Computed values

With r²SCAN, we obtain for Sc2S3 (#70) a hole conductivity effective mass (directional harmonic mean) of 0.483 m_0.
Calculations on CoRhAl (#156) with LDA yield an average DOS within approximately ±0.2 eV of the Fermi level of 1.002 states/eV per atom, an electron spin polarization in an energy window around E_F of -15.28 % and a maximum spin magnetic moment on a single atom of 1.736 μB.
With r²SCAN, we obtain for TiMnIrGe (F-43m) a theoretical E_g (direct) of 0.845 eV.
Experimentally, Cu2ZnSnS4 (kesterite, I-4) at ambient pressure has a = 5.43, c = 10.845 Å (300 K) and a density of 4.564 g/cm³ (300 K, X-ray). Calculations on kesterite-type Cu2ZnSnS4 (under an applied pressure of 4 GPa) with HSE06 yield a length of lattice vector a of 5.356 Å, a c of 10.70 Å, a theoretical density of 4.753 g/cm³, a mean NN distance of 2.302 Å, a shortest S–X distance (X in the first shell) of 2.284 Å and a distance from sulfur to the furthest atom in its first coordination sphere of 2.392 Å.
With SOGGA11-X, we obtain for elpasolite Cs2NaYbCl6 (+2.4% biaxial strain in (001), no Poisson relaxation) (remark: 4f levels left out) a theoretical E_g (direct) of 8.142 eV.
In the lab, unstrained PbO (Pbcm) shows a refractive index of 2.61 (mineral optics). Calculations on beta-PbO (-1% uniaxial deformation along [010]) with r²SCAN+rVV10 yield a threshold energy for strong absorption (10 per micrometer) of 2.993 eV, a reflectance R at λ = 589 nm of 22.53 %, a real refractive index (589 nm) of 2.807, an extinction coefficient κ (λ = 589 nm) of 0.000, a real refractive index (193 nm) of 1.954 and an extinction coefficient κ (λ = 193 nm) of 1.540.
Calculations on Pb2TeSe (P4/mmm) with r²SCAN yield a volume of 29.3 Å³ per atom.
With PET-MAD-S 1.6 (machine-learned potential), we obtain for ordered ZnSe0.625S0.125Te0.25 (#22) a volume of 19.9 Å³ per atom.
With HSE06, we obtain for La3In4Ge2 (#12) (remark: without LO-TO splitting) a top zone-centre optical mode of 197 cm^-1.
With r²SCAN+SOC, we obtain for TaNb2Mo3 (#139) (I4/mmm-type order, 67% pairs of dissimilar atoms) (remark: doubtful: it includes the strain energy of another functional's geometry) an energy relative to the P4/mmm ordering of 0.765 meV atom⁻¹.
With LDA, we obtain for SnTi2SSe5 (P3m1) an average DOS within approximately ±0.2 eV of the Fermi level of 0.227 states/eV per atom.
Calculations on ordered Pd5AuSe0.5S0.5 (#139) (+1% uniaxial deformation along [001]) with vdW-DF2 yield an average DOS within approximately ±0.4 eV of the Fermi level of 0.638 states/eV per atom.
With r²SCAN, we obtain for Sr2ZrBiO6 (#14) (+0.75% uniaxial deformation along [010]) a length of lattice vector a of 5.861 Å, a cell parameter along the b axis of 6.045 Å, a c of 10.21 Å, a theoretical density of 6.409 g/cm³, a mean NN distance of 2.196 Å and a shortest Sr–X distance (X in the first shell) of 2.508 Å.
With HISS, we obtain for Fe7Ni2 (#164) (ε_biax = +2.4% in the (0001) plane) a theoretical band gap of 0.00 eV.
When Pb4Fe3O8Cl (P4/mmm) is measured, a = 3.915, c = 15.309 Å (295 K, neutron powder diffraction) and the density is 7.7 g/cm³ (hematophanite). Calculations on Pb4Fe3O8Cl (#123) with r²SCAN yield a length of lattice vector a of 3.917 Å, a c of 15.47 Å, a theoretical density of 8.113 g/cm³, a mean NN distance of 2.182 Å, a shortest Pb–X distance (X in the first shell) of 2.408 Å and a distance from lead to the furthest atom in its first coordination sphere of 2.784 Å.
With HSE06+D3, we obtain for CH4P2Se (#18) (under an applied pressure of 0.5 GPa) a theoretical E_g (direct) of 2.059 eV.
Calculations on CsHS (#11) (in the unit cell of CsHSe) with SCAN yield a m_e* of 0.41 m_0.
Calculations on SrPb2SnTe4 (#123) with r²SCAN yield a volume of 35.2 Å³ per atom.
With GGA-PBEsol, we obtain for Fe3Cd2B2 (#65) a volume of 11.6 Å³ per atom.
With GGA-PBEsol, we obtain for CoGaAl (#131) a bulk modulus K of 136 GPa.
With r²SCAN, we obtain for Zr2TiV6Mn3 (#71) (+0.5% uniaxial deformation along [001]) a volume of 14.2 Å³ per atom.
Calculations on TaW5Mo (#42) with optB88-vdW (remark: doubtful: it includes the strain energy of another functional's geometry) yield a ΔH_f of -0.03 eV atom⁻¹.
With SOGGA, we obtain for Hf2MoSe6 (C2/m) a theoretical band gap of 0.00 eV.
Calculations on HfPtS3Te (#156) (in the unit cell of TiPtS3Te) with LAK yield a theoretical band gap of 0.21 eV.
With r²SCAN, we obtain for RbTlF2 (#38) a theoretical E_g (direct) of 3.540 eV.
Calculations on Nb3Se2Te4 (P-6m2) with r²SCAN+SOC yield an average DOS within approximately ±0.2 eV of the Fermi level of 0.990 states/eV per atom.
With PET-MAD-S 1.6 (machine-learned potential), we obtain for Cs2CAs2 (#139) a ΔH_f of -0.01 eV atom⁻¹.
With GGA-PBEsol, we obtain for RuAl3 (P63/mmc) a volume of 15.2 Å³ per atom.
With GGA-PBEsol, we obtain for Hf3PbO (Cmcm) (-3% biaxial strain in the (010) plane) an average DOS within approximately ±0.2 eV of the Fermi level of 0.501 states/eV per atom and a mean biaxial stress (tension positive) of -2.480 GPa.
Calculations on ZnAg2SiTe3S (#1) with GGA-PBEsol yield a hole conductivity effective mass (directional harmonic mean) of 0.199 m_0, a Hill shear modulus of 18.00 GPa, a Young's modulus E in the Hill approximation of 48.57 GPa, a ν_H of 0.349 and a polycrystalline longitudinal elastic wave velocity v_l of 3.701 km s⁻¹.
Calculations on ordered Ca0.5Sr0.5S0.5Te0.5 (#160) with HSE06 yield a m_e* of 0.38 m_0.
Calculations on Zr3Pd4Sb4 (I-42m) with PET-MAD-S 1.6 (machine-learned potential) yield a bulk modulus K of 101 GPa.